First-principles data

beta-quartz GeO2 [P6222]; HSE06+D3(BJ)-ATM; theoretical minimum direct band gap 5.352 eV; vs experiment: GeO2 (rutile, P42/mnm): band gap 4.68 eV (10 K, optical absorption)
GeSi2N4 [Cc], -1% uniaxial strain along [001]; GFN1-xTB (tight binding); theoretical minimum direct band gap 3.687 eV
TiO2 [P42/mnm], on the lattice of HfO2; PBEsol0; theoretical minimum direct band gap 3.676 eV; vs experiment: unstrained TiO2 (rutile, P42/mnm): smallest direct gap 3.2 eV
ordered Hf0.75Zr0.25O2 [P-42m, no. 111], +1.6% equibiaxial strain in (001); HSE06@PBE; theoretical minimum direct band gap 6.188 eV
ordered AlSe0.75S0.25 [P3m1, no. 156]; PBE0; theoretical minimum direct band gap 3.768 eV
zinc-blende ZnSe; GW (G0W0 from PBE); theoretical minimum direct band gap 2.371 eV; vs experiment: band gap 2.7 eV (p-type)
PbTiO3 [P4mm]; HSE; theoretical minimum direct band gap 3.180 eV
Cd2SnZnO4 [P4mm, no. 99]; HSE (remark: doubtful: the step to a band edge, which was taken from another method's bands, may not hold here); theoretical minimum direct band gap 1.719 eV
zinc-blende aluminum monophosphide, +3% equibiaxial strain in (111); GGA-PBE; theoretical minimum direct band gap 2.541 eV; vs experiment: unstrained AlP (zincblende, F-43m): smallest direct gap 3.62 eV (300 K, excitonic gap, photoluminescence)
BiSb3S6, freestanding sheet; PBE0@PBE; theoretical minimum direct band gap 2.546 eV
SrC2N2S2 [C2/c, no. 15], -0.8% axial strain in the [010] direction; HSEsol; theoretical minimum direct band gap 4.920 eV
fluorite-type strontium difluoride, under 2 GPa pressure; HSE; theoretical minimum direct band gap 9.088 eV
ordered Mg0.5Zn0.5O [Pmn21, no. 31], -2.4% axial strain in the [001] direction; GGA-PBEsol; theoretical minimum direct band gap 1.817 eV; vs experiment: Mg0.5Zn0.5O (alloy, P63mc): band gap 4.5 eV (film)
NaGaSi2O6 [C2/c], +0.75% uniaxial strain along [100]; GGA-PBE; theoretical minimum direct band gap 4.182 eV
AlSi2TaO8 [I-4m2, no. 119], fixed ScSi2TaO8 cell; GGA-PBEsol; theoretical minimum direct band gap 4.008 eV
CaHgCl4 [P-4m2, no. 115]; PBEsol+D3(BJ); theoretical minimum direct band gap 1.798 eV